Computed values

Q: What does HSE06 give for a Ge-on-Bi substitution (site 3 of 4) in Bi₄Se₃Te₃ (Cm) (1 in 12)?
A: The theoretical largest energy gap near the Fermi level is 0.253 eV and the theoretical ε(lowest unoccupied) − ε(highest occupied) is 0.000 eV.

Task: estimate the r²SCAN+D3(BJ) result for a neutral Cl vacancy in β-magnesium chloride (P-3m1) (under +1% of biaxial strain in the (0001) plane, 27-atom cell).
Answer: theoretical largest energy gap near the Fermi level 3.499 eV and theoretical ε(lowest unoccupied) − ε(highest occupied) 1.228 eV
In the lab, undoped MgCl2 (R-3m) shows a band gap of 9.2 eV.

Q: What does PBEsol give for a neutral O vacancy in Sc₂MgO₄ (Fd-3m) (28-atom cell)?
A: The theoretical largest energy gap near the Fermi level is 2.574 eV and the theoretical ε(lowest unoccupied) − ε(highest occupied) is 0.891 eV.

Task: estimate the PBEsol+U result for a neutral Ti vacancy (site 3 of 3) in ZrTi3O8 (Cm) (36-atom cell).
Answer: theoretical largest energy gap near the Fermi level 1.874 eV and theoretical ε(lowest unoccupied) − ε(highest occupied) 0.021 eV

Q: What does HSE06@PBE give for a neutral Se vacancy (site 1 of 3) in Al2Se3 (Cc) (30-atom cell)?
A: The theoretical largest energy gap near the Fermi level is 2.766 eV and the theoretical ε(lowest unoccupied) − ε(highest occupied) is 2.766 eV.
When undoped Al2Se3 (α, monoclinic, Cc) is measured, the band gap is 3.1 eV.

Q: What does HSE06 give for a neutral Ba vacancy in barium zirconate (BaZrO₃) (I4/mcm) (30-atom cell) (remark: doubtful: the moment doesn't fit the electron count, so bands are partly filled on this k-mesh)?
A: The theoretical largest energy gap near the Fermi level is 4.072 eV, the theoretical ε(lowest unoccupied) − ε(highest occupied) is 0.000 eV, the total spin magnetic moment of the cell is 1.498 Bohr magnetons and the largest single-site spin moment (m_max) is 0.153 Bohr magnetons.
Measurements on undoped BaZrO3 (cubic perovskite, Pm-3m) find a band gap of 5.3 eV.

Q: What does PBEsol+U give for a neutral Zr-on-Ti antisite (site 1 of 2) in HfZrTi2O8 (Pm) (24-atom cell)?
A: The theoretical largest energy gap near the Fermi level is 3.673 eV and the theoretical ε(lowest unoccupied) − ε(highest occupied) is 3.673 eV.

Q: What does PBEsol give for a Ga-on-Al substitution (next to 1 As and 3 Sb) in Al₂AsSb (R3m) (1 in 14)?
A: The theoretical largest energy gap near the Fermi level is 0.406 eV and the theoretical ε(lowest unoccupied) − ε(highest occupied) is 0.406 eV.

Task: estimate the HSE06 result for a W-on-I substitution in silver iodate (AgIO₃) (P6₃) (16.7% W).
Answer: theoretical largest energy gap near the Fermi level 3.019 eV, theoretical ε(lowest unoccupied) − ε(highest occupied) 0.000 eV, total spin magnetic moment of the cell 0.974 Bohr magnetons and largest single-site spin moment (m_max) 0.068 Bohr magnetons
Measurements on undoped AgIO3 (Pca21) find a band gap of 3.4 eV (approximate value).

Q: What does PBE+D3 give for a neutral In interstitial in In₂Ga₂SSe₃ (P3m1) (under -0.5% of biaxial strain in the (0001) plane, 32-atom cell)?
A: The theoretical largest energy gap near the Fermi level is 0.436 eV and the theoretical ε(lowest unoccupied) − ε(highest occupied) is 0.000 eV.

Task: estimate the HSE06@PBE result for a neutral In-on-Al antisite (site 3 of 3) in InAl3As4 (R3m) (32-atom cell).
Answer: theoretical largest energy gap near the Fermi level 1.451 eV and theoretical ε(lowest unoccupied) − ε(highest occupied) 1.451 eV

Task: estimate the HSE06@PBE result for a Hg-on-Cd substitution (next to 1 Se and 3 Te) in Cd₂SeTe (R3m) (1 in 14).
Answer: theoretical largest energy gap near the Fermi level 0.759 eV and theoretical ε(lowest unoccupied) − ε(highest occupied) 0.759 eV

Task: estimate the PBE0@PBE result for a P-on-N substitution (site 3 of 4) in AlInN₂ (Cm) (1 in 16).
Answer: theoretical largest energy gap near the Fermi level 1.715 eV and theoretical ε(lowest unoccupied) − ε(highest occupied) 1.715 eV
Experimentally, Al0.5In0.5N (alloy, wurtzite, P63mc) has an optical gap of 2.56 eV (film, sputtered on sapphire, degenerate n-type 10^20-10^21 cm-3, Burstein-Moss shifted).

Q: What does PBE give for a Cl-on-Se substitution (site 2 of 3) in W₂SSe₃ (P3m1) (1 in 12) (remark: doubtful: the cell may not be fully relaxed)?
A: The theoretical largest energy gap near the Fermi level is 0.533 eV.

Q: What does PBE give for a neutral Sb vacancy (6-fold site) in a sheet of Sb₂STe₂ (35-atom cell) (remark: doubtful: the moment doesn't fit the electron count, so bands are partly filled on this k-mesh)?
A: The theoretical largest energy gap near the Fermi level is 0.844 eV and the theoretical ε(lowest unoccupied) − ε(highest occupied) is 0.000 eV.

Q: What does PBE+D3(BJ) give for WMoSe₃S (P3m1)?
A: The theoretical largest energy gap near the Fermi level is 0.708 eV and the theoretical ε(lowest unoccupied) − ε(highest occupied) is 0.708 eV.

Q: What does vdW-DF-C09 give for Ba2ZrPbO6 (I4/m)?
A: The theoretical largest energy gap near the Fermi level is 2.026 eV and the theoretical ε(lowest unoccupied) − ε(highest occupied) is 2.026 eV.

Task: estimate the r²SCAN+D3(BJ) result for CuCNSe (R3m).
Answer: theoretical largest energy gap near the Fermi level 2.186 eV and theoretical ε(lowest unoccupied) − ε(highest occupied) 2.186 eV

Task: estimate the AM05 result for a neutral In antisite on the Y site (site 1 of 2) in Y₂ScInN₄ (R3m) (32-atom cell).
Answer: theoretical largest energy gap near the Fermi level 1.061 eV and theoretical ε(lowest unoccupied) − ε(highest occupied) 1.061 eV

Q: What does HSE06@PBE give for zinc-blende cadmium telluride (F-43m)?
A: The theoretical largest energy gap near the Fermi level is 1.335 eV and the theoretical ε(lowest unoccupied) − ε(highest occupied) is 1.335 eV.
As measured, CdTe (F-43m) has a band gap of 1.44 eV (cubic, direct).

Q: What does HSE06 give for CsBi (P2₁/c)?
A: The theoretical largest energy gap near the Fermi level is 0.730 eV and the theoretical ε(lowest unoccupied) − ε(highest occupied) is 0.730 eV.

Q: What does r2SCAN give for WMoSe₄ (P-6m2)?
A: The theoretical largest energy gap near the Fermi level is 0.890 eV and the theoretical ε(lowest unoccupied) − ε(highest occupied) is 0.890 eV.
Measurements on Mo0.5W0.5Se2 (monolayer, P63/mmc) find an optical gap of 1.63 eV (monolayer, 12 K, photoluminescence).

Task: estimate the optB88-vdW result for HfZrSe4 (P-3m1).
Answer: theoretical largest energy gap near the Fermi level 0.295 eV and theoretical ε(lowest unoccupied) − ε(highest occupied) 0.295 eV

Q: What does PBE give for an ultrathin sheet of AlBN₂?
A: The theoretical largest energy gap near the Fermi level is 3.332 eV and the theoretical ε(lowest unoccupied) − ε(highest occupied) is 3.332 eV.

Q: What does vdW-DF-C09 give for a neutral O vacancy (site 1 of 2) in GeSiO₄ (C222₁) (24-atom cell)?
A: The theoretical largest energy gap near the Fermi level is 4.307 eV and the theoretical ε(lowest unoccupied) − ε(highest occupied) is 4.307 eV.

Q: What does r²SCAN+rVV10 give for magnesium silicon nitride (MgSiN₂) (R3m)?
A: The theoretical largest energy gap near the Fermi level is 2.108 eV and the theoretical ε(lowest unoccupied) − ε(highest occupied) is 2.108 eV.
Experiment gives MgSiN2 (wurtzite-type superstructure, orthorhombic, Pna21) a band gap of 5.6 eV (powder, X-ray absorption and emission spectroscopy).

Q: What does PBE give for a neutral Cl vacancy (4-fold site) in Na₂MnCl₄ (Pbam) (28-atom cell)?
A: The theoretical largest energy gap near the Fermi level is 1.439 eV and the theoretical ε(lowest unoccupied) − ε(highest occupied) is 0.000 eV.

Q: What does PBE+D3(BJ) give for a neutral Ga antisite on the Al site in Al₃GaN₄ (Pm-3m) (32-atom cell)?
A: The theoretical largest energy gap near the Fermi level is 1.768 eV and the theoretical ε(lowest unoccupied) − ε(highest occupied) is 1.768 eV.
Experiment gives Al3GaN4 (alloy, P63mc) a band gap of 5.2 eV (film, doped, 295 K, photoluminescence).

Q: What does PBE give for a sheet of In2Ga2Se3Te?
A: The theoretical largest energy gap near the Fermi level is 1.345 eV and the theoretical ε(lowest unoccupied) − ε(highest occupied) is 1.345 eV.

Task: estimate the PBEsol0 result for LiScBi2O7 (C2) (remark: doubtful).
Answer: theoretical largest energy gap near the Fermi level 2.603 eV

Task: estimate the PBEsol result for a Te-on-Cl substitution in thallium chloride (TlCl) (Fm-3m) (1 in 16).
Answer: theoretical largest energy gap near the Fermi level 1.671 eV and theoretical ε(lowest unoccupied) − ε(highest occupied) 0.000 eV
When undoped TlCl (Pm-3m) is measured, the band gap is 3.22 eV (indirect).

Q: What does HSE06 give for a S-on-N substitution (next to 3 Al and 1 In) in ScIn₃Al₂N₆ (P3m1) (1 in 24)?
A: The theoretical largest energy gap near the Fermi level is 1.635 eV and the theoretical ε(lowest unoccupied) − ε(highest occupied) is 0.000 eV.